DFT results

Formula  Symmetry  System  Functional  Remark  Result  expt.
monoclinic BiCuOSe2Sr  P21/m, no. 11  electrons  r2SCAN + SOC  The undoped crystal's own electrons and holes change the coefficient by 10 μV/K or more up to 10¹⁹ per cm³ at 900 K, and the second set's often at heavier doping and lower temperature too. Those values hang on the gap, and on giving electrons and holes the same relaxation time. r2SCAN usually makes a gap too narrow. HSE06 gives these bands a gap of 1.40 eV  S at carrier concentration 1e+18 cm⁻³ and T = 300 K -541 μV/K; S at carrier concentration 1e+19 cm⁻³ and T = 300 K -343 μV/K; S at carrier concentration 1e+20 cm⁻³ and T = 300 K -148 μV/K; S at carrier concentration 1e+21 cm⁻³ and T = 300 K -9 μV/K  -
trigonal BaCaMgO8Si2Sr  P3m1, no. 156  holes  r2SCAN + SOC  -  S at carrier concentration 1e+18 cm⁻³ and T = 600 K 840 μV/K; S at carrier concentration 1e+19 cm⁻³ and T = 600 K 642 μV/K; S at carrier concentration 1e+20 cm⁻³ and T = 600 K 444 μV/K; S at carrier concentration 1e+21 cm⁻³ and T = 600 K 246 μV/K  -
Ag2TeS  Cmc21  -  HSE06 + SOC  -  ni(300 K) 3e+19 per cm³; ni(600 K) 4.9e+19 per cm³; ni(900 K) 7.6e+19 per cm³  -
HoFeO3  Pnma  at 600 K  r2SCAN+U  -  phonon frequency below which 50% of the heat is carried for a grain size of 100 nm 68 cm⁻¹; phonon frequency below which 90% of the heat is carried for a grain size of 100 nm 339 cm⁻¹  -
trigonal Ga3Ge2O14SbSr3  P321, no. 150  -  HSE06  -  optical dielectric constant 3.13; refractive index 1.77; birefringence 0.027; reflectivity below the band gap 0.077; electronic dipole polarizability 30.9 Å³ per formula unit  -
X1 phase O5SiY2  -  at 300 K  r2SCAN  -  κph 2.6 W/mK; isotopically pure lattice thermal conductivity 2.6 W/mK; κL at 100 nm grain size 2.3 W/mK; phononic thermal diffusivity 1.1 mm²/s; CV 2.40 MJ/(m³ K); heat-capacity-weighted anharmonic phonon linewidth as a percentage of frequency 2.5  O5SiY2 (C2/c): thermal conductivity 4.4 W/(m K) (295 K)
rhombohedral HoSe2Tl  R-3m, no. 166  electrons  r2SCAN + SOC  -  S at carrier concentration 1e+18 cm⁻³ and T = 600 K -727 μV/K; S at carrier concentration 1e+19 cm⁻³ and T = 600 K -529 μV/K; S at carrier concentration 1e+20 cm⁻³ and T = 600 K -333 μV/K; S at carrier concentration 1e+21 cm⁻³ and T = 600 K -157 μV/K  -
monoclinic O5TaV  P21/c, no. 14  -  r2SCAN  -  strongest IR peak position 728 cm⁻¹; IR intensity of the most intense mode 2446 km/mol; sum of infrared (IR) band intensities 16739 km/mol; highest longitudinal-optic (LO) polar mode frequency 1070 cm⁻¹  -